Simulation summary

HSE06@PBE run on InGaN2 (space group P3m1), +2.4% biaxial strain in the (0001) plane finished: calculated minimum vertical band gap = 1.289 eV; vs experiment: In0.5Ga0.5N (alloy, wurtzite, P63mc): band gap 1.75 eV (film, 295 K, optical absorption)
GFN1-xTB (tight binding) run on B2NP (space group P3m1), under biaxial strain of -0.75% in the (0001) plane finished: calculated minimum vertical band gap = 1.308 eV
PBE0@PBE run on lead fluoride (space group Fm-3m), P = 10 GPa finished: calculated minimum vertical band gap = 6.447 eV; vs experiment: PbF2 (CaF2 type, Fm-3m) at ambient pressure: band gap 5.0 eV (approximate)
DFT-PBEsol run on half-Heusler TiNiSi finished: calculated minimum vertical band gap = 1.256 eV
hybrid DFT (HSE06) run on palladinite (palladium oxide), P = 10 GPa finished: calculated minimum vertical band gap = 0.955 eV; vs experiment: PdO (P42/mmc) at ambient pressure: optical gap 0.6 eV (298 K, diffuse reflectance)
DFT-PBE run on ScInN2 (space group R-3m), +5.4% shear deformation between [0001] and [1-100] finished: calculated minimum vertical band gap = 2.533 eV
DFT-PBE run on GaScInN3 (space group I4mm) finished: calculated minimum vertical band gap = 1.099 eV
DFT-PBEsol run on MgGeN2 (space group P3m1) finished: calculated minimum vertical band gap = 0.191 eV; vs experiment: MgGeN2 (Pna21): band gap 4.28 eV (film, optical transmittance)
DFT-PBE run on ZB gallium arsenide, under biaxial strain of +1.5% in the (111) plane (remark: doubtful: the gap is so narrow that the bands may be crossed or inverted) finished: calculated minimum vertical band gap = 0.152 eV; vs experiment: unstrained GaAs (zincblende, F-43m): band gap 1.43 eV
HSE06@PBE run on GaAl3N4 (space group P3m1) finished: calculated minimum vertical band gap = 4.720 eV; vs experiment: Al0.75Ga0.25N (alloy, wurtzite, P63mc): band gap 5.25 eV (film, 300 K, deep-UV photoluminescence)
DFT (r2SCAN) run on Rb2AgBiCl6 (space group Fm-3m), on the lattice of Cs2AgBiCl6 finished: calculated minimum vertical band gap = 3.173 eV
GW (G0W0@LDA) run on potassium sulfide (space group Fm-3m), under uniaxial strain of +3% in the [111] direction finished: calculated minimum vertical band gap = 4.235 eV
hybrid DFT (HSE06) run on zinc-blende BP (space group F-43m) finished: calculated minimum vertical band gap = 4.390 eV; vs experiment: BP (F-43m): smallest direct gap 4.25 eV (film, photo- and electroreflectance)
DFT-PBE run on zinc-blende beryllium selenide, P = 12 GPa finished: calculated minimum vertical band gap = 4.935 eV; vs experiment: BeSe (zincblende, F-43m) at ambient pressure: smallest direct gap 5.5 eV (direct gap at zone centre)
DFT-PBEsol run on BeZn2S3 (space group P3m1) finished: calculated minimum vertical band gap = 2.746 eV
DFT (LDA) run on B3N2As (space group I-4m2) finished: calculated minimum vertical band gap = 0.980 eV
DFT (LDA) run on zinc-blende ZnO finished: calculated minimum vertical band gap = 0.636 eV; vs experiment: band gap 3.27 eV (zinc blende)
HSE06@PBE run on GaAlN2 (space group P4/mmm), +2.4% biaxial strain in (001), no Poisson relaxation finished: calculated minimum vertical band gap = 2.783 eV
GW (G0W0@PBE) run on B2AsSb (space group R3m), at 8 GPa finished: calculated minimum vertical band gap = 2.468 eV
r2SCAN+D3(BJ) run on KLiTe (space group P4/nmm) finished: calculated minimum vertical band gap = 3.223 eV
DFT-PBEsol run on zinc-blende aluminum phosphide (space group F-43m), under uniaxial strain of +1% in the [111] direction finished: calculated minimum vertical band gap = 3.032 eV; vs experiment: unstrained AlP (zincblende, F-43m): smallest direct gap 3.62 eV (300 K, excitonic gap, photoluminescence)
WC run on galena (PbS) (space group Fm-3m), +3% biaxial strain in the (111) plane (remark: doubtful: the gap is so narrow that the bands may be crossed or inverted) finished: calculated minimum vertical band gap = 0.344 eV; vs experiment: unstrained PbS (rocksalt, Fm-3m): smallest direct gap 0.41 eV (300 K)
DFT-PBEsol run on β-cristobalite silica (space group I-42d), under biaxial strain of +0.75% in the (001) plane finished: calculated minimum vertical band gap = 5.803 eV; vs experiment: unstrained SiO2 (P42/mnm): optical gap 8.75 eV (single crystal, 290 K, optical absorption threshold)
DFT (r2SCAN) run on antifluorite sodium sulfide finished: calculated minimum vertical band gap = 3.158 eV
GW (G0W0@PBE) run on zinc-blende ZnS, under biaxial strain of +2.4% in the (001) plane finished: calculated minimum vertical band gap = 3.174 eV; vs experiment: unstrained ZnS (zincblende, F-43m): band gap 3.7 eV (300 K)
GW (G0W0@PBE) run on rock-salt SrO (space group Fm-3m) finished: calculated minimum vertical band gap = 5.010 eV; vs experiment: smallest direct gap 5.79 eV (NaCl type, single crystal, 2 K, direct gap at X point)
DFT (LDA) run on YTlS2 (space group R-3m) finished: calculated minimum vertical band gap = 2.134 eV
hybrid DFT (HSE06) run on oldhamite (calcium sulfide), under biaxial strain of +0.8% in the (111) plane finished: calculated minimum vertical band gap = 4.274 eV; vs experiment: unstrained CaS (NaCl structure, Fm-3m): smallest direct gap 5.34 eV (2 K, at X)
DFT (LDA) run on Ga2AlN3 (space group I-4m2), lattice parameters set to In2AlN3 values finished: calculated minimum vertical band gap = 1.133 eV; vs experiment: Ga2AlN3 (alloy, P63mc): band gap 4.09 eV (film, photoluminescence peak)
AM05 run on zinc-blende ZnSe, under biaxial strain of +1% in the (001) plane finished: calculated minimum vertical band gap = 1.298 eV; vs experiment: unstrained ZnSe (F-43m): band gap 2.82 eV
HSE06@PBE run on magnesium aluminate spinel (space group Fd-3m), uniaxial strain ∥ [001]: -3%, transverse dimensions constant finished: calculated minimum vertical band gap = 7.384 eV
GW (G0W0@PBEsol) run on InGaPAs (space group R3m) finished: calculated minimum vertical band gap = 1.050 eV